Simulation summary

compound; space group; functional; remark; result; experimental value
AuPdNi₂; I-4m2, No. 119; PET-OMat-S (machine-learned potential); -; "elastic constant C44 62.22 GPa; Poisson's ratio (Hill average) 0.411"; -
Ga₂AlPAs₂; I-4m2, No. 119; PET-MAD-S 1.6 (machine-learned potential); -; "elastic constant C44 54.64 GPa; Poisson's ratio (Hill average) 0.245; Vickers hardness (empirical estimate) 6.430 GPa; longitudinal speed of sound in a polycrystal 5.372 km/s; transverse speed of sound in a polycrystal 3.120 km/s; elastic Debye temperature 368.0 K"; -
LaMn₂Li₃; P6/mmm, No. 191; MACE-MPA-0 (machine-learned potential); not the ground state; "elastic constant C44 23.59 GPa; Poisson's ratio (Hill average) 0.295; longitudinal speed of sound in a polycrystal 3.799 km/s; transverse speed of sound in a polycrystal 2.049 km/s; elastic Debye temperature 255.6 K"; -
LuYAl₂O₆; P-3m1, No. 164; MACE-MPA-0+D3(BJ) (machine-learned potential); -; "elastic constant C44 142.9 GPa; Poisson's ratio (Hill average) 0.292; longitudinal speed of sound in a polycrystal 7.000 km/s; transverse speed of sound in a polycrystal 3.796 km/s; elastic Debye temperature 558.5 K"; -
BiSbSe₃; R3m, No. 160; LDA; -; elastic constant C44 35.84 GPa; -
R8 Ge; -; PET-OMAD-S (machine-learned potential); -; "elastic constant C44 41.13 GPa; Poisson's ratio (Hill average) 0.240; Vickers hardness (empirical estimate) 5.553 GPa; longitudinal speed of sound in a polycrystal 4.262 km/s; transverse speed of sound in a polycrystal 2.493 km/s; elastic Debye temperature 301.3 K"; "Ge (3-layer polytype, Fd-3m): Debye temperature 360 K (calorimetric, fitted where Cm = half of 3R); Ge (Fd-3m): Poisson's ratio 0.28, longitudinal speed of sound 5400 m/s; Ge (cubic, Fd-3m): transverse speed of sound 3.2 km/s; Ge (diamond, Fd-3m): Vickers hardness 780 kgf/mm²"
wurtzite InSb; -; PBE; doubtful; "elastic constant C44 15.30 GPa; Poisson's ratio (Hill average) 0.289; Vickers hardness (empirical estimate) 2.706 GPa; longitudinal speed of sound in a polycrystal 3.350 km/s; transverse speed of sound in a polycrystal 1.825 km/s; elastic Debye temperature 182.7 K"; InSb (F-43m): Poisson's ratio 0.298 (isotropic average of measured elastic constants), Knoop hardness 2.2 GPa, longitudinal speed of sound 3.8 km/s, transverse speed of sound 1.91 km/s (293 K), Debye temperature 200 K (calorimetric, limit at 0 K)
La₂TiN₂S₂; P-6m2, No. 187; PET-MAD-S 1.6 (machine-learned potential); -; "elastic constant C44 9.38 GPa; Poisson's ratio (Hill average) 0.374"; -
Ba₂LiAlO₄; P4/mmm, No. 123; SevenNet-0 (machine-learned potential); -; "elastic constant C44 24.15 GPa; Poisson's ratio (Hill average) 0.310; longitudinal speed of sound in a polycrystal 4.998 km/s; transverse speed of sound in a polycrystal 2.625 km/s; elastic Debye temperature 350.0 K"; -
Ni₃AgIn₂; I4mm, No. 107; SevenNet-0 (machine-learned potential); -; "elastic constant C44 13.86 GPa; Poisson's ratio (Hill average) 0.413; longitudinal speed of sound in a polycrystal 3.950 km/s; transverse speed of sound in a polycrystal 1.520 km/s; elastic Debye temperature 202.3 K"; -
ScIn2GaO6; R3; SevenNet-l3i5 (machine-learned potential); -; "elastic constant C44 62.01 GPa; Poisson's ratio (Hill average) 0.325; longitudinal speed of sound in a polycrystal 6.464 km/s; transverse speed of sound in a polycrystal 3.293 km/s; elastic Debye temperature 478.4 K"; -
TaSi4C5; P3m1; PET-MAD-S 1.6 (machine-learned potential); -; elastic constant C44 107.0 GPa; -
PdMg₃; Pm-3m, No. 221; LAK; -; "elastic constant C44 57.74 GPa; Poisson's ratio (Hill average) 0.304"; -
InScNAs; P3m1; PET-OMAD-S (machine-learned potential); -; elastic constant C44 6.84 GPa; -
PtNiAl; P3m1; PET-OMat-S (machine-learned potential); -; "elastic constant C44 61.16 GPa; Poisson's ratio (Hill average) 0.345; longitudinal speed of sound in a polycrystal 4.700 km/s; transverse speed of sound in a polycrystal 2.286 km/s; elastic Debye temperature 319.9 K"; -
PbSi₄C₄Sn; P3m1, No. 156; PET-MAD-S 1.6 (machine-learned potential); -; elastic constant C44 3.85 GPa; -